compound & symmetry & case & lab value & method & remark & formation energy [eV/atom] \\
\hline
HfZrSi$_{2}$O$_{8}$ & #82 & - & - & PBE & - & -3.05 \\
InGaO$_{3}$ & #8 & - & - & LDA & doubtful: it includes the strain energy of another functional's geometry & -1.93 \\
HfW$_{3}$O$_{8}$ & #1 & - & - & PBE & - & -1.98 \\
Ta$_{2}$C (tantalum hemicarbide) & #166 & - & Ta2C (P-3m1): formation enthalpy -0.6924 eV/atom (powder, 298 K, torsion-effusion CO equilibrium pressures at 1740-1900 K) & PET-OMAD-S (machine-learned potential) & - & -0.56 \\
PtPdSi & #216 & - & - & PBEsol & doubtful: it includes the strain energy of another functional's geometry & -0.72 \\
r-boron nitride & - & 2D sheet, 1L & - & PET-OMAD-S (machine-learned potential) & doubtful: it includes the strain energy of another functional's geometry & -1.36 \\
GaAl3Sb2As2 & Amm2 & - & - & PBEsol & - & -0.22 \\
Pb2GeSiO8 & Pmmm & - & - & MACE-MPA-0 (machine-learned potential) & - & -1.36 \\